Cd2SnGeAs4 (Ama2) was studied in PET-OMat-S (machine-learned potential), where its volume equals 28.4 Å³ per atom.

Within PBEsol, SnMnCrO₆ (P312) is found to have a volume of 10.1 Å³ per atom.

Ni₄AuIn (C2/m) (pressurized to 7.5 GPa) was studied in vdW-DF-C09, where its volume equals 12.6 Å³ per atom.

Within PBEsol, Al₇P₃AsSb₃ (Imm2) is found to have a volume of 19.3 Å³ per atom.

Within r2SCAN, Ti₅Ir₃ (Im3̄m) is found to have a volume of 15.0 Å³ per atom.

When SrCd2Sb2 (P-3m1) is measured, the volume is 30.04 Å³/atom (diffraction). SrCd₂Sb₂ (P3̄m1) was studied in PBEsol, where its volume equals 29.7 Å³ per atom.

Ag₂HgGeS₂Se₂ (Fmm2) was studied in HSE06, where its volume equals 25.0 Å³ per atom.

Within PET-OMat-S (machine-learned potential), ordered SrCd₁.₅Zn₀.₅Ga₂ (P4̄m2) is found to have a volume of 24.0 Å³ per atom.

Within SG4, CuAg₆Sn₂ (P6̄2m) is found to have a volume of 17.8 Å³ per atom.

Within MACE-MPA-0 (machine-learned potential), HoY2O4I (P4/mmm) is found to have a volume of 18.2 Å³ per atom.

PbZn₄S₄Te (Imm2) was studied in PBEsol, where its volume equals 23.2 Å³ per atom.

Within r2SCAN, CaBi₂SnO₆ (P6̄m2) is found to have a volume of 15.7 Å³ per atom.